Calculated properties

formula & space group & case & functional & result & experimental value \\
\hline
ordered ZnS$_{0.5}$Se$_{0.5}$ & P3m1, trigonal & biaxial ε$_∥$ = +3%, (11-20) plane & DFT (r2SCAN) & a-axis lattice constant 3.974 angstrom; length of lattice vector c 19.75 angstrom; density 4.579 g/cm3; average nearest-neighbor distance 2.400 angstrom; shortest Se–neighbor distance in the first coordination shell 2.441 angstrom; maximum distance from Se to its first-shell neighbors 2.507 angstrom & - \\
Cd$_2$RbAsSe & I-4m2, tetragonal & - & DFT (PBEsol) & a-axis lattice constant 4.674 angstrom; length of lattice vector c 15.05 angstrom; density 4.690 g/cm3; average nearest-neighbor distance 2.731 angstrom & - \\
PbSi$_4$Ge$_5$ & I-4m2, tetragonal & biaxial ε$_∥$ = +2%, (001) plane & DFT (r2SCAN) & a-axis lattice constant 4.091 angstrom; length of lattice vector c 28.27 angstrom; density 4.793 g/cm3; average nearest-neighbor distance 2.464 angstrom; shortest Si–neighbor distance in the first coordination shell 2.434 angstrom; maximum distance from Si to its first-shell neighbors 2.451 angstrom & - \\
BaMnF$_4$ (barium manganese fluoride) & Cmc2$_1$, orthorhombic & NM calculation & DFT (r2SCAN) & a-axis lattice constant 4.101 angstrom; unit-cell edge length b 14.32 angstrom; length of lattice vector c 5.790 angstrom; density 5.241 g/cm3; average nearest-neighbor distance 2.079 angstrom & BaMnF4 (Cmc21): a = 4.237, b = 15.17, c = 6.021 Å (296 K, diffraction, on the paper's own axes), density = 4.66 g/cm³ (single crystal, X-ray density, single-crystal X-ray diffraction) \\
Ru$_2$CaSrO$_6$ & Amm2, orthorhombic & uniaxial strain ∥ [010]: -1% & DFT (PBEsol) & a-axis lattice constant 7.319 angstrom; unit-cell edge length b 3.149 angstrom; length of lattice vector c 9.846 angstrom; density 6.232 g/cm3; average nearest-neighbor distance 2.064 angstrom; shortest O–neighbor distance in the first coordination shell 1.934 angstrom & - \\
delafossite CuYO$_2$ & R-3m, rhombohedral & uniaxial strain ∥ [0001]: +0.5% & DFT (PBEsol) & a-axis lattice constant 3.505 angstrom; length of lattice vector c 17.02 angstrom; density 5.074 g/cm3; average nearest-neighbor distance 1.925 angstrom; shortest Cu–neighbor distance in the first coordination shell 1.811 angstrom; maximum distance from Cu to its first-shell neighbors 1.811 angstrom & unstrained CuYO2 (delafossite, R-3m): a = 3.533, c = 17.136 Å \\
Hg2Zn2S3Se & P3m1 & - & DFT (PBE) & a-axis lattice constant 4.075 angstrom; length of lattice vector c 27.05 angstrom; density 6.037 g/cm3; average nearest-neighbor distance 2.447 angstrom; shortest Zn–neighbor distance in the first coordination shell 2.336 angstrom; maximum distance from Zn to its first-shell neighbors 2.494 angstrom & - \\
TmCo4Sn8 & I4/mmm & - & DFT (PBE) & a-axis lattice constant 9.420 angstrom; length of lattice vector c 5.791 angstrom & - \\
Co$_2$BaAsPO$_8$ & R3, rhombohedral & - & DFT (PBE) & a-axis lattice constant 4.903 angstrom; length of lattice vector c 24.48 angstrom; density 4.782 g/cm3; average nearest-neighbor distance 1.803 angstrom & - \\
LiScS2 & P3m1 & -1% biaxial strain in the (0001) plane & PBE+D3(BJ) & a-axis lattice constant 3.887 angstrom; length of lattice vector c 18.44 angstrom; density 2.395 g/cm3; average nearest-neighbor distance 2.385 angstrom; shortest Sc–neighbor distance in the first coordination shell 2.306 angstrom; maximum distance from Sc to its first-shell neighbors 2.763 angstrom & - \\
Fe$_2$BiTiO$_6$ & R3, rhombohedral & - & DFT (PBEsol) & a-axis lattice constant 5.270 angstrom; length of lattice vector c 14.05 angstrom; density 6.846 g/cm3; average nearest-neighbor distance 1.985 angstrom & - \\
TiLaKO$_4$ & P4/nmm, tetragonal & - & DFT (PBEsol) & a-axis lattice constant 3.819 angstrom; length of lattice vector c 13.42 angstrom; density 4.921 g/cm3; average nearest-neighbor distance 2.110 angstrom; shortest K–neighbor distance in the first coordination shell 2.712 angstrom; maximum distance from K to its first-shell neighbors 2.760 angstrom & a = 3.842, c = 13.47 Å (298 K, X-ray powder diffraction) \\
Ga$_3$InSeS$_3$ & P3m1, trigonal & biaxial ε$_∥$ = +0.8%, (0001) plane & PBE+D3(BJ) & a-axis lattice constant 3.729 angstrom; length of lattice vector c 15.71 angstrom; density 4.383 g/cm3; average nearest-neighbor distance 2.433 angstrom; shortest S–neighbor distance in the first coordination shell 2.380 angstrom; maximum distance from S to its first-shell neighbors 2.501 angstrom & - \\
Ta$_8$C$_5$ & R-3m, rhombohedral & uniaxial strain ∥ [0001]: +3% & DFT (PBE) & a-axis lattice constant 6.200 angstrom; length of lattice vector c 15.71 angstrom; density 14.36 g/cm3; average nearest-neighbor distance 2.198 angstrom; shortest C–neighbor distance in the first coordination shell 2.193 angstrom; maximum distance from C to its first-shell neighbors 2.220 angstrom & - \\
AgAlO$_2$ (silver aluminate) & R3m, rhombohedral & 3 GPa & DFT (PBE) & a-axis lattice constant 2.878 angstrom; length of lattice vector c 18.28 angstrom; density 6.340 g/cm3; average nearest-neighbor distance 1.985 angstrom; shortest Al–neighbor distance in the first coordination shell 1.911 angstrom; maximum distance from Al to its first-shell neighbors 1.947 angstrom & - \\
Ag7Cd & Cmmm & +1% biaxial strain in the (010) plane & DFT (PBEsol) & a-axis lattice constant 5.804 angstrom; unit-cell edge length b 8.091 angstrom; length of lattice vector c 5.823 angstrom; density 10.54 g/cm3; average nearest-neighbor distance 2.880 angstrom; shortest Ag–neighbor distance in the first coordination shell 2.877 angstrom & - \\